Simulation summary

1. zinc-blende AlAs (F-43m): DFT (PBE) computed band-gap energy 1.50 eV; vs measured: band gap 2.2 eV (zinc blende, 300 K)
2. HfGeO4 (Cmmm, orthorhombic): hybrid DFT (HSE06) computed band-gap energy 3.15 eV
3. Pt2TeSe3 (P2/m), +2% biaxial strain in the (001) plane: r2SCAN+D3(BJ) computed band-gap energy 0.00 eV
4. MoRe3 (P-6m2, hexagonal): DFT (PBE) computed band-gap energy 0.00 eV
5. Hf2ZrCN2 (C2, monoclinic), +2.4% biaxial (001) strain at constant perpendicular cell length: DFT (PBE) computed band-gap energy 0.00 eV
6. N2OI (R-3m, rhombohedral): rev-vdW-DF2 computed band-gap energy 0.00 eV
7. SrTiO3 (P4mm, tetragonal): revPBE computed band-gap energy 1.89 eV; vs measured: SrTiO3 (perovskite): band gap 3.2 eV (approximate value)
8. SrMgI4 (R-3m, rhombohedral): MS2 computed band-gap energy 2.40 eV
9. ScGaO3 (Pnma, orthorhombic), -1.5% uniaxial strain parallel to [001]: r2SCANh computed band-gap energy 5.75 eV
10. CuTaS3 (Pnma, orthorhombic), +1% equibiaxial strain in (001): DFT (PBEsol) computed band-gap energy 0.40 eV; vs measured: unstrained CuTaS3 (Pnma): band gap 1.24 eV (photoluminescence)
11. alpha-quartz SiO2 (P3221), at 16 GPa: optB88-vdW computed band-gap energy 6.71 eV; vs measured: SiO2 (quartz, P3121) at ambient pressure: band gap 9.0 eV (approximate)
12. TiScAl2O6 (R3, rhombohedral): HSEsol computed band-gap energy 0.00 eV
13. ZrO2 (I4/m, tetragonal): HSE03 computed band-gap energy 5.24 eV; vs measured: ZrO2 (phase not stated): band gap 5.8 eV (indirect)
14. NiCu7 (C2/m): DFT (r2SCAN) computed band-gap energy 0.00 eV
15. ZnCdTe2 (P-4m2), at 3 GPa: HSE06@PBE computed band-gap energy 1.82 eV
16. HfSi5C6 (P3m1, trigonal): optB88-vdW computed band-gap energy 1.16 eV
17. SnGe2S3 (I4/mmm): HSE06@PBE (remark: doubtful: the step to a band edge, which was taken from another method's bands, may not hold here) computed band-gap energy 0.00 eV
18. InGaAlP3 (P3m1): hybrid DFT (HSE06) computed band-gap energy 2.03 eV
19. SnSiO4 (P-3m1, trigonal): HSE06@PBE computed band-gap energy 3.50 eV
20. SrPbHf2O6 (Amm2, orthorhombic), -0.8% uniaxial strain parallel to [010]: HSE06@PBE computed band-gap energy 4.60 eV
21. SnSi5Ge6 (Pm, monoclinic): DFT (PBE) computed band-gap energy 0.24 eV
22. cristobalite-type GeO2 (P41212, tetragonal), +1% uniaxial strain parallel to [110]: WC computed band-gap energy 3.53 eV; vs measured: unstrained GeO2 (amorphous): optical gap 5.63 eV
23. GdGa2AlO6 (R3, rhombohedral): hybrid DFT (HSE06) computed band-gap energy 4.91 eV
24. MgHgSe2 (R3m, rhombohedral), +1.6% biaxial (0001) strain at constant perpendicular cell length: vdW-DF-C09 computed band-gap energy 0.31 eV